Simulation summary

trigonal Sn$_2$GeSe$_6$ (P$\bar{3}$1m, no. 162), sheet, 1L | LAK (remark: doubtful: it includes the strain energy of another functional's geometry) | ΔE$_f$: -0.20 eV atom⁻¹
(11$\bar{2}$0)-oriented rhombohedral CsCd$_4$P$_3$ surface (R$\bar{3}$m, no. 166), 10.9 Å thick film | PET-OMAD-S (machine-learned potential) | surface energy per unit area: 0.46 J m⁻²
monoclinic In$_2$GaAlAs$_3$N (Pm, no. 6) | MACE-MPA-0 (machine-learned potential) | ΔE$_f$: -0.27 eV atom⁻¹
(100)-oriented tetragonal Co$_2$HfSi$_2$ surface (I4/mmm, no. 139), 5.5 Å thick film | PBE | density of states within about 0.2 eV of the Fermi energy: 1.038 states/eV per atom
rhombohedral BiSbSe$_2$Te (R3m, no. 160) | PBE | calculated minimum vertical band gap: 0.552 eV [measured: BiSbSe2Te (alloy, R-3m): band gap 0.16 eV (300 K, onset of infrared transmittance)]
cubic CoCuAl (F$\bar{4}$3m, no. 216), Ag atom occupying a Cu lattice site, sublattice concentration 1/8 | PBEsol | net μ$_{spin}$ per cell: 6.085 Bohr magnetons | largest atomic spin magnetic moment: 0.860 Bohr magnetons
monoclinic ordered Hf$_{0.5}$Zr$_{0.5}$N (C2/m, no. 12) | r2SCAN | lattice parameter a: 10.65 Å | b: 3.210 Å | lattice parameter c: 5.599 Å | cell angle beta (conventional cell): 100.2 deg
(001)-oriented orthorhombic Hf$_2$TiC$_3$ surface (Immm, no. 71), 14.3 Å thick film | SevenNet-0 (machine-learned potential) | surface energy per unit area: 3.19 J m⁻²
orthorhombic YScAl$_2$N$_4$ (Cmmm, no. 65) | PBE | electron band mass: 0.26 m₀
(001)-oriented orthorhombic MnP surface (Pnma, no. 62), 5.8 Å thick film | PBE (remark: doubtful) | density of states within about 0.2 eV of the Fermi energy: 1.305 states/eV per atom
Al3NP2 (Pm) | TPSS | electron band mass: 0.68 m₀
(11$\bar{2}$0)-oriented trigonal MgGeN$_2$ surface (P3m1, no. 156), 6.4 Å thick film | RPBE | VBM depth below vacuum: 4.70 eV
(11$\bar{2}$0)-oriented trigonal CdSnP$_2$ surface (P3m1, no. 156), 8.3 Å thick film | PBEsol | electron affinity (EA): 4.48 eV [measured: CdSnP2 (chalcopyrite, I-42d): electron affinity 4.41 eV]
trigonal ScInAlN$_3$ (P3m1, no. 156), C atom occupying a N lattice site (site 5 of 6), sublattice concentration 1/24 | LDA (remark: doubtful: it includes the strain energy of another functional's geometry) | substitutional energy: 5.06 eV
corundum V2O3 (R-3c) | RPBE (remark: doubtful) | density of states within about 0.2 eV of the Fermi energy: 0.259 states/eV per atom | spin polarization near the Fermi level: 34.90 %
(100)-oriented monoclinic Ga$_2$O$_3$ surface, 17.7 Å thick film | HSE06@PBE | VBM depth below vacuum: 8.31 eV
trigonal ordered Zr$_{0.75}$Ti$_{0.25}$Re$_2$ (P3m1, no. 156) | PET-OMat-S (machine-learned potential) | B$_0$: 249 GPa
tetragonal Pd$_5$InAs (P4/mmm, no. 123), Co atom occupying a Pd lattice site (12-fold site), sublattice concentration 1/20 | PET-OMat-S (machine-learned potential) | substitutional energy: 1.56 eV
rhombohedral Bi$_2$FeAlO$_6$ (R3, no. 146) | PBEsol0 | largest atomic spin magnetic moment: 4.191 Bohr magnetons
tetragonal ordered Sn$_{0.5}$Ge$_{0.5}$S$_2$ (I4$_1$/a, no. 88), sheet, number of layers: 3 | r2SCAN+D3(BJ) | electron band mass: 0.25 m₀
trigonal InAs (P3m1, no. 156), Fe atom occupying an In lattice site, sublattice concentration 1/18 | PBEsol | lattice parameter a: 4.273 Å | lattice parameter c: 7.024 Å | average distance from the dopant site to its 4 nearest neighbors: 2.401 Å | relative change in mean atomic volume: -1.643 %
zinc-blende InN | RPBE | volume per atom: 16.8 Å³/atom [measured: InN (P63mc): volume 15.39 Å³/atom (diffraction)]
CaSi$_2$, (11-20) film, thickness ~12 Å, Sr replacing the outermost Ca atoms | PBEsol | density of states within about 0.2 eV of the Fermi energy: 0.221 states/eV per atom
PbSnO3 (Cmcm), neutral O vacancy (site 2 of 2), 30-atom cell, from the pure elements | r2SCAN+D3(BJ) | formation enthalpy: 4.29 eV
(001)-oriented monoclinic MgGeO$_3$ surface (C2/m, no. 12), 6.2 Å thick film | PBEsol | average nearest-neighbor distance: 1.884 Å | film thickness t from the outermost nuclear positions: 4.199 Å | shortest interatomic contact: 1.774 Å
Ta3VO10 (Pm), Cl substituting for O (site 3 of 10), 5% Cl | HSE06 | calculated HOMO-LUMO energy gap ΔE$_{HL}$: 2.302 eV | net μ$_{spin}$ per cell: 1 Bohr magnetons | largest atomic spin magnetic moment: 0.987 Bohr magnetons
(001)-oriented orthorhombic VW$_2$Si$_6$ surface (Immm, no. 71), 14.3 Å thick film | PBEsol | workfunction: 4.91 eV
(10$\bar{1}$0)-oriented trigonal TiMoN$_2$ surface (P$\bar{3}$m1, no. 164), 9.8 Å thick film | PBE (remark: doubtful: it includes the strain energy of another functional's geometry) | surface energy per unit area: 1.88 J m⁻²
tetragonal CrFeAs (P4/nmm, no. 129) | MACE-MPA-0 (machine-learned potential) | elastic tensor component C$_{44}$: 65.05 GPa
(10$\bar{1}$0)-oriented hexagonal Pt$_2$Si surface, 11.2 Å thick film | r2SCAN+rVV10 (remark: doubtful: it includes the strain energy of another functional's geometry) | surface energy per unit area: 1.88 J m⁻²
rhombohedral ordered MgSi$_{0.5}$Ge$_{0.5}$O$_3$ (R3, no. 146) | PBE | D$_{calc}$: 4.315 g cm⁻³ | average nearest-neighbor distance: 1.869 Å | lattice parameter a: 4.977 Å | lattice parameter c: 13.20 Å | mean interatomic distance between germanium and its 6 nearest neighbouring atoms: 1.950 Å | mean interatomic distance between silicon and its 6 nearest neighbouring atoms: 1.832 Å
rhombohedral CdPtF$_6$ (R$\bar{3}$, no. 148) | PBE | lattice parameter a: 5.307 Å | lattice parameter c: 14.64 Å [measured: a = 5.116 Å (single crystal, X-ray diffraction)]